Computed values

MoO₂ [Fm3̄m, #225] by r2SCAN-L → max. atomic spin moment ms 1.816 μB
Ni₄AuGa₃ [P4/mmm, #123], neutral vacancy on the gold sublattice (V_Au), 32-atom cell, chemical potentials of the pure elements by GGA-PBEsol → formation enthalpy 1.40 eV
CrAlSe3 [P21/m], sheet, 1 layer by TASK → ionization energy 6.01 eV
CdBiSb [P1, #1], neutral vacancy on the cadmium sublattice (V_Cd) (site 2 of 2), 36-atom cell, chemical potentials of the pure elements by r²SCAN → formation enthalpy 0.25 eV
Hf3Ta2S3Se7 [P3m1], neutral Se vacancy (site 7 of 7), 45-atom cell by r2SCAN+D3(BJ) → mean radial shift ⟨Δr⟩ of the defect's first neighbours (negative if inward) 0.238 Å, largest host-atom relaxation distance 0.257 Å
VMnIr₂ [P4/mmm, #123], nickel incorporated on the iridium sublattice (Ni_Ir), 1-in-16 replacement by r²SCAN (remark: doubtful) → density of states N(E) averaged over approximately EF ± 0.4 eV 0.822 states/eV per atom, spin polarization ratio near the Fermi energy -32.45 %, net magnetic moment of the simulation cell (spin only) 15.35 μB, max. atomic spin moment ms 3.235 μB
LaAgCdP2 [P3m1], Ni substituting for Ag, 1 in 9 by SCAN+rVV10 → net magnetic moment of the simulation cell (spin only) 0.999 μB, max. atomic spin moment ms 0.594 μB
Ca₂AsH [P4/nmm, #129], (100) slab, d_slab = 4.4 Å by LDA (remark: doubtful: it includes the strain energy of another functional's geometry) → γ_surf 0.71 J/m^2
Y₃Ge₂Si₂ [C2/m, #12], (001) slab, d_slab = 13.4 Å by PET-OMat-S (machine-learned potential) → γ_surf 0.88 J/m^2
La2Pt3PdSn2 [P3m1], (11-20) surface, 9.2 Å film by MACE-MPA-0 (machine-learned potential) → γ_surf 0.94 J/m^2
famatinite-type Cu₃AsSe₄, cadmium incorporated on the copper sublattice (Cd_Cu) (site 1 of 2), with 16.7% cadmium by GGA-PBEsol (remark: doubtful: the average over energy may be far from the value at the Fermi level itself, and can even change the other way) → density of states N(E) averaged over approximately EF ± 0.4 eV 0.360 states/eV per atom
InAl₂PSb₂ [P3m1, #156] by PET-MAD-S 1.6 (machine-learned potential) (remark: without LO-TO splitting) → highest-frequency Γ mode without LO–TO splitting 356 cm^-1
NiO [R-3m], Re substituting for Ni, 1 in 14 by LDA → net magnetic moment of the simulation cell (spin only) 0.976 μB, max. atomic spin moment ms 1.307 μB
Tl₂VClF₅ [I4mm, #107] by SCAN+rVV10 → density of states N(E) averaged over approximately EF ± 0.4 eV 0.310 states/eV per atom, spin polarization ratio near the Fermi energy 100 %, max. atomic spin moment ms 1.011 μB
TaW₄Si₁₀ [I4/mmm, #139] by GGA-PBEsol → density of states N(E) averaged over approximately EF ± 0.4 eV 0.177 states/eV per atom
Ru₆IrAg [P4/mmm, #123], neutral interstitial oxygen (Oᵢ), 32-atom cell, chemical potentials of the pure elements by r2SCAN+rVV10 → formation enthalpy -0.20 eV
Co₃Ni₄ [I4/mmm, #139] by r2SCAN+rVV10 (remark: doubtful: it includes the strain energy of another functional's geometry) → formation energy from the elements -0.01 eV per atom
ordered Hg₀.₅Zn₀.₅Te [C222, #21], neutral tellurium-on-zinc antisite (Te_Zn) (site 2 of 2), 24-atom cell, chemical potentials of the pure elements by LDA (remark: doubtful: it includes the strain energy of another functional's geometry) → formation enthalpy 1.93 eV
Ni2Al2Se5 [P-3m1], sheet, 1 layer by PBEsol+DMFT (remark: not the ground state) → maximum dynamically screened moment of a d shell in the paramagnetic state 0.294 μB, maximum equal-time d-shell moment 1.085 μB, quasiparticle mass renormalization 1.615
Heusler Co₂FeSi by GGA-PBEsol → density of states N(E) averaged over approximately EF ± 0.4 eV 1.128 states/eV per atom, spin polarization ratio near the Fermi energy -67.04 %, max. atomic spin moment ms 2.667 μB [measured: ordered moment = 2.6 μB (L2_1 full Heusler, for Fe, 300 K, XMCD at L2)]
CdSnPAs [I2₁2₁2₁, #24] by vdW-DF2 → calculated energy gap between occupied and unoccupied states 0.079 eV
RbAgS₃ [C2/c, #15], (001) slab, d_slab = 10.5 Å by LDA → calculated bandgap energy 1.61 eV
GeSbSe [C2/m, #12] by r2SCAN+D3(BJ) (remark: doubtful: the gap is so narrow that the bands may be inverted) → hole conductivity effective mass (directional harmonic mean) 0.236 m₀
Sc₂Zn [I4/mmm, #139], (100) slab, d_slab = 8.1 Å by HSE (remark: doubtful: it includes the strain energy of another functional's geometry) → γ_surf 1.40 J/m^2
NaAlP₂Se₆, arsenic incorporated on the phosphorus sublattice (As_P) in a sheet, with 7.14% arsenic by r²SCAN → conduction band minimum below the vacuum level 4.07 eV
Y₃CuAg₂ [P4/mmm, #123] by HSE → volume 23.3 Å3/atom
Zr₆MnSi₂ [P6̄2m, #189], bismuth incorporated on the silicon sublattice (Bi_Si), with 25% bismuth by GGA-PBEsol → density of states N(E) averaged over approximately EF ± 0.4 eV 1.011 states/eV per atom
Cs₄BeAsP [R3m, #160] by r²SCAN → CBM effective mass 0.35 m₀
ordered GaP₀.₅Sb₀.₅ [P1, #1], neutral phosphorus-on-gallium antisite (P_Ga) (site 5 of 6), 24-atom cell, chemical potentials of the pure elements by r²SCAN → formation enthalpy 2.25 eV
BaPdSi₃ [I4mm, #107], (100) slab, d_slab = 8.7 Å by r²SCAN (remark: doubtful) → density of states N(E) averaged over approximately EF ± 0.2 eV 0.365 states/eV per atom
Ti4MoWCr6 [I4/mmm] by BEEF-vdW → volume 13.9 Å3/atom
GaAlSe₃ [C2/m, #12], atomically thin sheet, layer count 2 by HSEsol → calculated bandgap energy 2.35 eV